Computed values

1. Co2NiIr2Al5 (P1), P1 order: HSE06 (remark: doubtful: it includes the strain energy of another functional's geometry) ΔE relative to the Cm configuration 88.83 meV/atom
2. Ni3Cu2Co2 (C2/m): PBEsol atomic volume 10.6 Å3/atom
3. CdSbO$_2$Cl (No. 12): LDA calculated E$_{gap}$ 1.94 eV
4. InBiCa$_2$S$_5$ (No. 36): r2SCAN conduction-band effective mass 0.31 m_0
5. CoRuZrHf (No. 216): PBEsol bulk modulus B 179 GPa
6. NiMnCoFe$_3$ (No. 99): PBEsol atomic volume 11.0 Å3/atom
7. Ni$_3$Cr (No. 47): PBEsol heat of formation 0.00 eV per atom
8. carbon dioxide-I: r2SCAN+D3(BJ) conduction-band effective mass 0.70 m_0
9. CaLa2O4 (Fd-3m): r2SCAN elastic modulus C$_{44}$ 41.31 GPa, Poisson's ratio (Voigt–Reuss–Hill average) 0.329, polycrystalline P-wave velocity 5.468 km s⁻¹, v$_t$ (polycrystal) 2.759 km s⁻¹, Debye temperature (elastic) 347.4 K
10. VTaZr$_2$Ge$_2$ (No. 71): MACE-MPA-0 (machine-learned potential) atomic volume 17.9 Å3/atom
11. NbTa5Mo6 (Immm): PET-OMat-S (machine-learned potential) (remark: without LO-TO splitting) highest-frequency Γ mode without LO–TO splitting 235 cm⁻¹
12. GaFePdHf (No. 216): HSE06 (remark: not the ground state) bulk modulus B 137 GPa
13. FeTe5 (Cmmm): PBEsol atomic volume 27.5 Å3/atom
14. B4 magnesium selenide, -2.25% axial strain in the [11-20] direction: GLLB-SC hole effective mass (harmonic mean over directions) 0.804 m_0
15. W3FeS4 (P-1): PBEsol average DOS within approximately ±0.4 eV of the Fermi level 0.496 states/eV per atom, spin polarization P close to the Fermi level -15.98 %, highest spin magnetic moment among all atomic sites 2.775 μ_B
16. GaNbHfC (No. 6): r2SCAN average Hf-site bond length (3 nearest neighbors) 2.255 Å
17. CBrN (No. 160): rVV10 (remark: without LO-TO splitting) highest-frequency Γ mode without LO–TO splitting 2158 cm⁻¹ [measured: CBrN (Pmmn): highest zone-centre phonon = 2190 cm⁻¹ (polycrystal, 78 K, Raman)]
18. Al$_2$AuCuS$_4$ (No. 82), at p = 2 GPa: HSE06 atomic volume 19.2 Å3/atom
19. RbCdSbCl6 (P312), +2.4% biaxial strain in the (0001) plane, other dimensions held: r2SCAN E$_{strained}$ − E$_{unstrained}$ 4.512 meV/atom, half-trace of the in-plane stress tensor (compression negative) 1.076 GPa
20. PbBPO5 (P3121): PET-OMat-S (machine-learned potential) atomic volume 12.3 Å3/atom [measured: volume = 11.55 Å³/atom (diffraction)]
21. AgPd$_3$Nb$_2$ (No. 99): PBEsol heat of formation -0.22 eV per atom
22. HgCsNO$_3$Cl$_2$ (No. 194), (10-10) biaxial strain, ε = -0.5%: MACE-MPA-0 (machine-learned potential) E$_{strained}$ − E$_{unstrained}$ -3.966 meV/atom, half-trace of the in-plane stress tensor (compression negative) -0.182 GPa
23. Sn$_2$CdPbTeSe$_3$ (No. 47): r2SCAN a-axis length 4.305 Å, cell parameter along the b axis 6.045 Å, lattice constant c 8.589 Å, theoretical density 6.846 g/cm^3, mean nearest-neighbor separation 2.982 Å
24. NbPt3S3Se5 (P3m1): r2SCAN+D3(BJ) lowest Γ-point phonon frequency excluding acoustic modes (imaginary reported as negative) 18.79 cm⁻¹